Computed values

formula; space group; system; method; remark; result; measured
La2ZnRhSe6; P1; -; r²SCAN+rVV10; -; ΔHf -1.43 eV per atom; -
Fe5N; C2/c; -; r2SCAN; -; magnetic moment 2.32 μ_B/atom; -
LiCd2InTe4; I-42m; -; HSE06; -; calculated electronic band gap 1.95 eV; -
CoPd7Si4; P-6; -; r2SCAN; the magnetic order is undecided; "largest site-resolved magnetic moment 1.50 Bohr magnetons; net magnetization 0.00 T; magnitude of the spin polarization at the Fermi level 0.00 %; energy gain of the FM state over the most stable alternative spin configuration -1 meV per magnetic atom"; -
Sr2ZnI6; P-31m; -; r2SCAN; -; "crystallographic density Dx 4.18 g/cm3; energy above the lowest-energy combination of other phases 81 meV/atom; cohesive energy (E_coh) 2.86 eV per atom"; -
CuIn3O6; Ia-3; -; r2SCAN; -; "crystallographic density Dx 6.82 g/cm3; energy above the lowest-energy combination of other phases 71 meV/atom; cohesive energy (E_coh) 4.29 eV per atom"; -
MnFe3F10; P1; -; r²SCAN+U; -; "crystallographic density Dx 3.70 g/cm3; energy above the lowest-energy combination of other phases 29 meV/atom"; -
Ca2TiF6; P-3m1; -; r²SCAN+U; -; "crystallographic density Dx 3.51 g/cm3; energy above the lowest-energy combination of other phases 9 meV/atom"; -
La2MoO6; I-42m; -; r2SCAN; -; volume 16.6 A^3/atom; volume 14.85 Å³/atom (diffraction)
Ir2O3F; P321; -; r2SCAN; the magnetic order is undecided; magnetic moment 0.05 μ_B/atom; -
LuCuO3; C2/m; -; r²SCAN+U; -; bulk modulus B0 150 GPa; -
TbTiVN4; P-1; -; r²SCAN+rVV10; -; ΔHf -1.59 eV per atom; -
Na3FeSc2Ir2O9; P-6m2; -; r2SCAN; -; bulk modulus B0 138 GPa; -
K2Hg(TeO3)2; P-1; -; r2SCAN; -; "modulus of elasticity in shear 16 GPa; Young's modulus (Y) 43 GPa"; -
Ba6Hf4ReTcO18; P2/m; -; r2SCAN; -; ΔHf -3.22 eV per atom; -
MoF4; R-3; -; r²SCAN+U+rVV10; -; "largest site-resolved magnetic moment 0.97 Bohr magnetons; net magnetization 0.00 T; energy gain of the FM state over the most stable alternative spin configuration -36 meV per magnetic atom"; -
RhSbO3(TeO3); P1; -; r²SCAN+rVV10; -; volume 13.5 A^3/atom; -
SbTeI; C2/m; -; r²SCAN+rVV10; -; ΔHf -0.26 eV per atom; formation enthalpy -55.9 kJ/mol, or -0.193 eV per atom (at 298 K, by electromotive force measurements)
Mn4CuGe; P4/mmm; (1 1 1) facet; r2SCAN; -; electron work function 4.02 eV; -
ordered NiSb0.25As0.75; Pmmn; -; PBEsol; -; "crystallographic density Dx 8.27 g/cm3; energy above the lowest-energy combination of other phases 15 meV/atom; DOS at the Fermi level 0.55 per eV per atom"; -
NiPd2O3; Pm; -; r2SCAN; -; ΔHf -0.70 eV per atom; -
ordered Ge0.625Si0.375O2; Cmmm; (1 1 1) facet; r2SCAN; -; γ_surf 1.40 J/m^2; -
TeO2; P21/m; -; HSE06; -; calculated electronic band gap 3.60 eV; TeO2 (α, P41212): optical gap 3.75 eV
Fe2ZrO5; C2/c; -; r2SCAN; -; "crystallographic density Dx 5.20 g/cm3; energy above the lowest-energy combination of other phases 91 meV/atom; cohesive energy (E_coh) 6.02 eV per atom"; -
BaVO3; I4/mmm; -; r²SCANh; -; magnetic moment 0.20 μ_B/atom; -
FeZnGa; P-3m1; -; r2SCAN; -; "crystallographic density Dx 7.86 g/cm3; energy above the lowest-energy combination of other phases 133 meV/atom; cohesive energy (E_coh) 2.94 eV per atom; DOS at the Fermi level 0.34 per eV per atom"; -
InAs; -; -; r2SCAN; -; magnetic moment 0.00 μ_B/atom; -
CuCoO(AsO4); Pnnm; -; r²SCAN+U+rVV10; -; ΔHf -1.15 eV per atom; -
Zr2AlN MAX phase; -; (10-13) facet; r2SCAN; -; electron work function 3.79 eV; -
NaAlH4; P21/c; -; r²SCANh; -; calculated electronic band gap 4.59 eV; -
V3Fe2C2; I4/mmm; -; PBEsol; the magnetic order is undecided; "largest site-resolved magnetic moment 0.47 Bohr magnetons; net magnetization 0.00 T; magnitude of the spin polarization at the Fermi level 0.00 %"; -
Li3NbO3; P21/c; -; r2SCAN; -; "crystallographic density Dx 3.86 g/cm3; energy above the lowest-energy combination of other phases 65 meV/atom; cohesive energy (E_coh) 5.09 eV per atom"; -